With DFT-r2SCAN, we obtain for Lu2CdS4 in Fd-3m (-1.6% biaxial strain in the (001) plane) an average volume per atom of 24.0 Å^3/atom. Experimentally, unstrained Lu2CdS4 (Fd-3m) has a volume of 23.41 Å³/atom (diffraction).

With PET-MAD-S 1.6 (machine-learned potential), we obtain for rorisite (CaFCl) in P4/nmm, no. 129 an average volume per atom of 17.2 Å^3/atom. In the lab, it shows a volume of 17.23 Å³/atom (diffraction).

With PET-OMat-S (machine-learned potential), we obtain for CoV2RuO6 in R3, no. 146 an average volume per atom of 10.5 Å^3/atom.

With r²SCAN+rVV10, we obtain for SnGeO2 in P4/nmm an average volume per atom of 15.4 Å^3/atom.

With PET-OMat-S (machine-learned potential), we obtain for Ni (nickel) in Im-3m, no. 229 an average volume per atom of 10.8 Å^3/atom. When Ni (Fm-3m) is measured, the volume is 10.94 Å³/atom (diffraction).

With DFT-PBEsol, we obtain for 2H-silicon an average volume per atom of 20.1 Å^3/atom. When Si (Fd-3m) is measured, the volume is 20.02 Å³/atom (diffraction).

Calculations on HgZn3S2Te2 in P3m1, no. 156 with PET-OMAD-S (machine-learned potential) yield an average volume per atom of 24.8 Å^3/atom.

With PET-OMat-S (machine-learned potential), we obtain for BaSrZr2O6 in P4/mmm (at 2 GPa) an average volume per atom of 14.7 Å^3/atom.